Simulation summary

PBEsol+U run on ScBO3 in R-3c, cell parameters taken from AlBO3 finished: computed smallest direct gap = 4.852 eV
LDA run on CdSnGe2O4 in Cm finished: computed smallest direct gap = 1.094 eV
LDA run on ordered Mg0.5Zn0.5O in P-4m2, biaxial ε_∥ = -2%, (001) plane finished: computed smallest direct gap = 2.029 eV; vs measured: Mg0.5Zn0.5O (alloy, P63mc): band gap 4.5 eV (film)
revTPSS run on Pb4SnSeTe4 in R3m finished: computed smallest direct gap = 0.530 eV
HSE03 run on molybdenum selenide (MoSe2), freestanding sheet finished: computed smallest direct gap = 1.897 eV
rSCAN run on GeSi2N4 in P21/m finished: computed smallest direct gap = 4.396 eV
HSE06@PBE run on GaIn3TeSe3 in P3m1, biaxial ε_∥ = +2.4%, (0001) plane (remark: doubtful: the gap is so narrow that the bands may be crossed or inverted) finished: computed smallest direct gap = 0.076 eV
HSE06@PBE run on hafnium zirconium tin sulfide (HfZrSnS6) in P3m1 finished: computed smallest direct gap = 2.510 eV
B3LYP+SOC run on silver bismuth oxide (AgBiO2) in R-3m finished: computed smallest direct gap = 3.300 eV
revPBE+D4 run on magnesium sulfide (MgS2) in P63/mmc finished: computed smallest direct gap = 1.018 eV
AM05 run on BaCaTi2O6 in Imm2 finished: computed smallest direct gap = 2.415 eV
PBEsol run on Li2ZrWO6 in R3, -1.5% biaxial strain in the (0001) plane, other dimensions held finished: computed smallest direct gap = 3.316 eV
PBE+U run on yttrium niobium oxide (YNbO4) in I41md finished: computed smallest direct gap = 2.942 eV; vs measured: YNbO4 (C2/c): band gap 4.1 eV
LDA run on barium lead titanium oxide (BaPbTi2O6) in Pmm2, cell parameters taken from SrPbTi2O6 finished: computed smallest direct gap = 2.701 eV
LDA run on Cd3SeTe2 in P3m1 finished: computed smallest direct gap = 0.183 eV
HSE06@PBE run on barium oxide (BaO2) in Pnma finished: computed smallest direct gap = 5.280 eV
PBE0 run on ordered Ga0.5Al0.5N in P3m1, [0001] axis strained uniaxially by +1% finished: computed smallest direct gap = 4.841 eV
HSE03 run on AlIn2P2As in P3m1, cell parameters taken from In2GaP2As finished: computed smallest direct gap = 1.238 eV
LDA (VWN) run on rock-salt CaTe finished: computed smallest direct gap = 2.405 eV
PBEsol run on rhombohedral perovskite AlLaO3, external pressure of 6 GPa finished: computed smallest direct gap = 3.907 eV; vs measured: AlLaO3 (R-3c) at ambient pressure: band gap 5.6 eV (single crystal, optical measurement)
PBE run on sodium lithium niobium oxide (NaLiNb2O6) in R3, external pressure of 3 GPa finished: computed smallest direct gap = 3.295 eV
HSE06 run on Ti3SiO8 in C2/m, +1.6% biaxial strain in the (001) plane finished: computed smallest direct gap = 2.889 eV
PBE0@PBE run on hexagonal ZnTe in P63mc finished: computed smallest direct gap = 2.644 eV; vs measured: ZnTe (P63mc): band gap 2.3 eV (nanostructure, micro-photoluminescence of single nanowires at room temperature)
optB88-vdW run on silver aluminum sulfide (AgAl5S8) in F-43m, external pressure of 6 GPa finished: computed smallest direct gap = 1.588 eV